First-principles data

Crystal  Space group  experimental value  Functional  Heat of formation [eV/atom]
triclinic Ge$_{7}$Si$_{9}$  P1, triclinic  -  r²SCAN  0.01
triclinic AgAs$_{3}$H$_{2}$O$_{9}$  P-1, triclinic  -  r²SCAN+rVV10  -1.16
rhombohedral O$_{2}$RbSm  R-3m, rhombohedral  -  r²SCAN  -2.86
alpha-CdCrO$_{4}$  -  -  r²SCAN  -1.71
SrO  Pm-3m  SrO (Fm-3m): formation enthalpy -592 kJ/mol, or -3.068 eV/atom (298 K, Kubaschewski thermochemical tables)  r²SCAN  -2.60
calcium ferrite-type Al$_{2}$MgO$_{4}$  Pnma, orthorhombic  Al2MgO4 (spinel, Fd-3m): formation enthalpy -2300.3 kJ/mol, or -3.4059 eV/atom (298 K)  r²SCAN  -3.16
Y5Rh2Bi  I4/mcm  -  r²SCAN+rVV10  -0.76
triclinic CdN$_{24}$Nb$_{8}$Zn$_{15}$  P1, triclinic  -  r²SCANh  -0.62